First-principles data

a (11-20)-oriented BeZnO2 surface (#156) (8.9 Å thick film) was studied in DFT (LDA), where its electron affinity (EA) equals 4.0 eV.
Zr substituting for Ti (site 2 of 3) in TaTi3Si4 (Pmmm) (16.7% Zr) was studied in DFT-PBEsol, where its N(E) within ~0.4 eV of E_F equals 0.569 states/eV per atom.
As substituting for Se (site 2 of 3) in ZrPt2Se6 (P-3m1) (1 in 24) was studied in r2SCAN+D3(BJ), where its N(E) within ~0.4 eV of E_F equals 0.184 states/eV per atom.
a (10-10)-oriented ω-Ti surface (14.5 Å thick film) was studied in DFT-PBE, where its work function φ equals 3.5 eV. In the lab, Ti (P63/mmc) shows a work function of 4.33 eV.
Within DFT-PBEsol, ZrTiO4 (C2/m) is found to have a unit cell dimension a of 10.85 Å, a length of lattice vector b of 3.885 Å, a c-axis lattice parameter of 7.768 Å, a ρ of 4.416 g/cc, a mean nearest-neighbour distance of 1.962 Å and a conventional unit-cell parameter β of 111.1 degrees. When ZrTiO4 (orthorhombic, Pbcn) is measured, the density is 5.06 g/cm³.
Within DFT-PBEsol, the (11-20) surface of Hf4Al2CN (P-3m1) (8.0 Å film) is found to have a work function φ of 3.3 eV.
Na3H6VO7 (R3) was studied in DFT-PBE, where its unit cell dimension a equals 8.596 Å and its c-axis lattice parameter equals 7.839 Å. In the lab, it shows a = 8.51, c = 7.788 Å (298 K, X-ray diffraction).
Within PBE+D3(BJ), a neutral selenium vacancy (site 2 of 5) in W2Mo2S3Se5 (#6) (24-atom host supercell, chemical potentials taken from the elemental phases) is found to have a defect formation enthalpy ΔH_f of 3.0 eV.
Within DFT-PBE, the (100) surface of ZnSnO3 (C2/m) (12.6 Å film) is found to have a mean nearest-neighbour distance of 1.980 Å, a slab thickness between the outermost nuclei of 10.65 Å and a minimum interatomic distance of 1.926 Å.
Within DFT-PBEsol, a neutral Rb vacancy in rock-salt RbF (Fm-3m) (32-atom cell) is found to have a mean radial shift ⟨Δr⟩ of the defect's first neighbours (negative if inward) of 0.181 Å and a maximum host-atom displacement of 0.203 Å.
Within DFT-r2SCAN, a substitutional fluorine impurity at the oxygen site in tetragonal ZrO2 (1 of 16 replaced) is found to have a theoretical width of the largest electronic gap close to E_F of 4.489 eV and a theoretical E_LUMO − E_HOMO of 0.000 eV. As measured, undoped ZrO2 (tetragonal, P42/nmc) has a band gap of 5.8 eV.
a (010)-oriented K2NaAlAs2 surface (#72) (22.7 Å thick film) was studied in DFT-PBE, where its surface energy equals 0.2 J/m2.
Within PET-MAD-S 1.6 (machine-learned potential), a (001)-oriented t-LaNbO4 surface (8.8 Å thick film) is found to have a surface energy of 0.8 J/m2.
Within DFT-PBEsol, a (110)-oriented Mo3MnAl2 surface (#99) (8.7 Å thick film) (remark: doubtful) is found to have a work function φ of 4.8 eV.
ordered Sn0.25Si0.75 (#10) was studied in SCAN (remark: doubtful: it includes the strain energy of another functional's geometry), where its enthalpy of formation equals 0.1 eV atom⁻¹.
a (11-20)-oriented CoAgAs2 surface (#164) (3.8 Å thick film) was studied in DFT (LDA), where its N(E) within ~0.2 eV of E_F equals 0.785 states/eV per atom.
The (110) surface of CuAl7 (Pmmm) (11.4 Å film) was studied in DFT-PBEsol, where its surface energy equals 0.9 J/m2.
Within HSE03, a neutral sulfur vacancy (site 3 of 3) in CdZn3S3Se (#8) (+1.6% biaxial strain in the (001) plane of the ordered structure, 32-atom supercell) is found to have a theoretical width of the largest electronic gap close to E_F of 1.894 eV and a theoretical E_LUMO − E_HOMO of 1.894 eV.
A neutral indium vacancy (site 2 of 5) in In5AlAs6 (#1) (36-atom host supercell, chemical potentials taken from the elemental phases) was studied in r2SCAN+D4 (remark: doubtful: it includes the strain energy of another functional's geometry), where its defect formation enthalpy ΔH_f equals 4.1 eV.
Within PBE0@PBE, a two-dimensional crystal of ordered GeTe0.75Se0.25 is found to have an electron affinity (EA) of 2.9 eV.
a (110)-oriented 3C-SiC surface (12.3-Å-thick slab passivated with hydrogen) was studied in HSE06@PBE, where its ionization potential equals 5.7 eV.
Within rev-vdW-DF2, a neutral Sn-on-Se antisite (next to 3 Pt) in SnPtSe4 (P-3m1) (24-atom cell, from the pure elements) (remark: doubtful: it includes the strain energy of another functional's geometry) is found to have a defect formation enthalpy ΔH_f of 0.7 eV.
Within WC, the (11-20) surface of Ga5As4Sb (R3m) (6.1 Å film) (remark: doubtful: it includes the strain energy of another functional's geometry) is found to have a surface energy of 0.7 J/m2.
Within DFT-r2SCAN, Cs2SnCl3I3 (Fmm2) (remark: doubtful: it includes the strain energy of another functional's geometry) is found to have an enthalpy of formation of -1.5 eV atom⁻¹.
a (100)-oriented IrCoGeSi surface (#4) (9.3 Å thick film) was studied in DFT-PBE, where its surface energy equals 1.5 J/m2.
Ba3Al3SiGe2 (#155) was studied in DFT-PBE, where its unit cell dimension a equals 7.567 Å, its c-axis lattice parameter equals 15.54 Å, its ρ equals 4.307 g/cc, its mean nearest-neighbour distance equals 2.873 Å and its minimum interatomic distance equals 2.491 Å.
In4Sb3As (P-43m) was studied in MACE-MPA-0 (machine-learned potential), where its Voigt–Reuss–Hill shear modulus equals 17.79 GPa, its polycrystalline Young's modulus (Hill) equals 46.91 GPa, its elastic stiffness constant C11 equals 56.29 GPa, its elastic stiffness constant C12 equals 36.36 GPa, its elastic stiffness constant C44 equals 26.23 GPa and its Voigt-Reuss-Hill Poisson ratio ν_VRH equals 0.318.
Within DFT-r2SCAN, a substitutional antimony impurity at the germanium site (3-fold site) in SnGe2SeTe2 (#156) (1 of 8 replaced) is found to have a unit cell dimension a of 4.220 Å, a c-axis lattice parameter of 11.17 Å, an average bond length at the dopant site (3 nearest neighbors) of 2.940 Å and a ΔV/V (per-atom volumes) of 1.824 %.
A neutral titanium vacancy (next to 4 C and 2 N) in Ti2CN (#123) (supercell of 32 atoms) was studied in LAK, where its N(E) within ~0.4 eV of E_F equals 0.247 states/eV per atom.
Within DFT-PBE, SrCaZrTiO6 (I-4) is found to have a ρ of 4.705 g/cc, a mean nearest-neighbour distance of 2.102 Å, a unit cell dimension a of 5.614 Å, a c-axis lattice parameter of 8.126 Å, a mean bond length at the Sr site for 12-fold coordination of 2.848 Å and a mean bond length at the Ca site for 12-fold coordination of 2.838 Å.
Within r2SCAN+SOC, a substitutional niobium impurity at the tantalum site in TaN (#187) (doped at 1 in 18, biaxially strained by -2.4% in the (0001) plane) is found to have a substitution energy of 0.0 eV.
A two-dimensional crystal of GeS (#160) (3 layers thick) was studied in rev-vdW-DF2, where its mean nearest-neighbour distance equals 2.426 Å, its thickness d from the bottommost to the topmost atom equals 10.66 Å and its mean interlayer d-spacing equals 4.649 Å.